Task: estimate the r2SCAN result for SmMn2Ge2 [No. 11] (remark: 4f moments left out).
Answer: net spin moment 0.00 μ_B/atom
When SmMn2Ge2 (tetragonal ThCr2Si2-type, FM-2, I4/mmm) is measured, the saturation moment per atom is 0.74 μB (single crystal, 2 K, vibrating sample magnetometry).

Task: estimate the r2SCAN+U result for Li2V3O5 [No. 12].
Answer: crystallographic density D_x 4.54 g/cm^3, formation energy with respect to competing phases -9 meV/atom and density of states at the Fermi level 0.07 per eV per atom

Task: estimate the r2SCAN result for MgBeO2 [No. 33].
Answer: net spin moment 0.00 μ_B/atom

Q: What does r2SCAN give for Ag2Cu3O6 [C2/m]?
A: The crystallographic density D_x is 6.36 g/cm^3, the formation energy with respect to competing phases is 67 meV/atom, the energy of cohesion is 3.58 eV per atom and the density of states at the Fermi level is 0.34 per eV per atom.